## alpha-Ti (space group P63/mmc), Sc_Ti, 1-in-36 replacement
optB88-vdW results
near-Fermi-level density of states (DOS, window half-width ≈ 0.4 eV): 1.274 states/eV per atom

## zinc-blende HfC
PET-MAD-S 1.6 (machine-learned potential) results
G_VRH: 52.09 GPa
isotropic Young's modulus in the Voigt–Reuss–Hill (VRH) scheme: 139.8 GPa
c11: 190.4 GPa
c12: 126.4 GPa
c44: 72.25 GPa
observed: HfC (Fm-3m): Young's modulus 428 GPa (nanoindentation); HfC (rock salt, Fm-3m): shear modulus 179 GPa

## Ti3Zr2 (space group Cm), V_Zr× (next to 6 Ti and 6 Zr), 30-atom cell, Ti-rich growth conditions
PBEsol results
formation energy E_f: 2.17 eV

## HfSi2, (001)-oriented slab, roughly 9 Å in thickness, outermost Hf sites occupied by Ti
PBEsol results
nearest-neighbor distance averaged over all atoms: 2.494 Å
out-of-plane distance between the outermost atoms: 7.528 Å
distance from a substituent to the closest unsubstituted atom of the slab: 2.531 Å